Computed values

Task: estimate the DFT-HSE06 result for cryolite-type sodium hexafluorogallate.
Answer: computed least direct gap 8.66 eV

Q: What does r²SCAN+rVV10 give for NbBiBa2O6 in C2/m, monoclinic?
A: The energy of formation is -2.76 eV/atom.

Experimentally, Sm2O3 (Ia-3) has a highest zone-centre phonon of 554 cm⁻¹ (powder, Raman).
Task: estimate the DFT-r2SCAN result for monoclinic samarium oxide.
Answer: highest vibration at Γ, without the longitudinal shift 589 cm⁻¹, scattering efficiency of the strongest Raman line between 120 and 400 cm⁻¹ 46.5 10⁻⁹ per cm and steradian, share of the strongest Raman line between 120 and 400 cm⁻¹ in the spectrum's area 10 % and scattering efficiency of all the Raman lines between 120 and 400 cm⁻¹, longitudinal ones aside 157.8 10⁻⁹ per cm and steradian

Q: What does DFT-r2SCAN give for a (101)-oriented GaZn2AgO4 surface in I-42m, tetragonal?
A: The ionization energy is 5.86 eV.

Q: What does DFT-r2SCAN give for HgMg2S3 in Fdd2, orthorhombic?
A: The volume is 23.7 Å³/atom.

Task: estimate the DFT-r2SCAN result for ThLaN2 in R-3m, rhombohedral.
Answer: plasma energy in r2SCAN 4.81 eV, resistivity at 300 K of a square wire 8 nm wide in r2SCAN 41.9 μΩ cm, phonon-limited resistivity at 77 K by Ziman's formula in r2SCAN 2.35 μΩ cm, Drude lifetime of the electrons at 300 K in r2SCAN 8.9 fs, rise of the phonon-limited resistivity with temperature at 300 K in r2SCAN 0.408 % per K and ratio of the highest to the lowest resistivity by direction in r2SCAN 1.06

Q: What does r²SCAN+rVV10 give for a (102)-oriented InCu3Te4 surface in P-4m2, tetragonal?
A: The surface energy is 0.44 J/m2.

Task: estimate the r²SCAN, at 300 K with vibrations result for TiHfN in I41md, tetragonal.
Answer: volume at 300 K with vibrations by r2SCAN 14.29 Å³ per atom

Task: estimate the DFT-r2SCAN result for a (331)-oriented Ti2Sc2O7 surface in Fd-3m, cubic.
Answer: surface energy 0.96 J/m2

Task: estimate the DFT-r2SCAN result for ordered Mg0.75Zn0.25O in Pm-3m, cubic.
Answer: energy of formation -2.62 eV/atom

Task: estimate the DFT-r2SCAN result for a (001)-oriented ordered Ga0.5Al0.5I2 surface in Pnna, orthorhombic.
Answer: ionization energy 6.44 eV

Task: estimate the Boltzmann equation in r²SCAN result for ordered In1.5Ga0.5O3 in R-3, rhombohedral.
Answer: share of the lattice thermal conductivity that is tunnelling between modes at 300 K by the Boltzmann equation in r2SCAN 5.26 %, ratio of the best direction's lattice thermal conductivity to the worst's at 300 K by the Boltzmann equation in r2SCAN 1.19, lattice thermal conductivity in r2SCAN at 300 K in the worst direction 10.5 W/(m K), mean width of the phonons, as a share of their frequency, at 300 K by the Boltzmann equation in r2SCAN 1.96 % and mean lattice thermal conductivity at 300 K by the Boltzmann equation in r2SCAN 11.79 W/(m K)

Q: What does DFT-r2SCAN give for PdSbAs in P213, cubic?
A: The bulk modulus is 108 GPa.

Task: estimate the HSE06+D3 result for defect chalcopyrite CdAl2Te4 in I-4.
Answer: volume 30.7 Å³/atom

Q: What does r²SCANh give for Mo3Ba2O10 in C2/m, monoclinic?
A: The net moment is 0.00 μB/atom.

Task: estimate the r²SCAN+U result for ScV3O9 in C2/c.
Answer: shear modulus 24 GPa and Young's modulus 57 GPa